{"compound": "CdI2-type silicon disulfide", "system": "-0.5% uniaxial deformation along [11-20]", "method": "vdW-DF3-opt2", "cell volume per atom [Å^3/atom]": 18, "measured": "unstrained SiS2 (I-42d): volume = 21.34 Å³/atom (diffraction)"}
{"compound": "Au1 Ga1 Zr1", "space_group": "P63/mmc", "method": "rSCAN", "cell volume per atom [Å^3/atom]": 18}
{"compound": "ordered Cs0.25K0.25Rb0.5MgSb", "space_group": "I4mm", "method": "PBEsol+D3(BJ)", "cell volume per atom [Å^3/atom]": 32}
{"compound": "hexagonal diamond Si", "space_group": "P63/mmc", "system": "-0.75% biaxial strain in the (0001) plane", "method": "DFT-r2SCAN", "cell volume per atom [Å^3/atom]": 20, "measured": "unstrained Si (Fd-3m): volume = 20.02 Å³/atom (298 K, diffraction)"}
{"compound": "Al2 B1 Ga1 N4", "space_group": "I-4", "system": "under 2 GPa pressure", "method": "DFT-r2SCAN", "cell volume per atom [Å^3/atom]": 9}
{"compound": "F6 Fr1 Os1", "space_group": "R-3m", "system": "-2% isotropic strain within the (10-10) plane", "method": "DFT-PBEsol", "cell volume per atom [Å^3/atom]": 19}
{"compound": "Hf1 Nb2 Si6", "space_group": "C222", "method": "DFT-PBEsol", "cell volume per atom [Å^3/atom]": 15}
{"compound": "ordered Hf0.5Zr0.5BiS", "space_group": "Imm2", "method": "DFT-PBEsol", "cell volume per atom [Å^3/atom]": 23}
{"compound": "B19 TiAu", "space_group": "Pmma", "system": "-3% isotropic strain within the (100) plane", "method": "DFT (LDA)", "cell volume per atom [Å^3/atom]": 15, "measured": "unstrained TiAu (Pm-3m): volume = 17.23 Å³/atom (diffraction)"}
{"compound": "Ag2 Al2 Mg1", "space_group": "C2/m", "system": "under 1.5 GPa pressure", "method": "r²SCAN+rVV10", "cell volume per atom [Å^3/atom]": 17}
{"compound": "Y2ScGa6", "space_group": "P6/mmm", "method": "DFT-r2SCAN", "cell volume per atom [Å^3/atom]": 20}
{"compound": "Ge8 Pb3 Sn1", "space_group": "Pmm2", "system": "under 0.5 GPa pressure", "method": "DFT-HSE06", "cell volume per atom [Å^3/atom]": 28}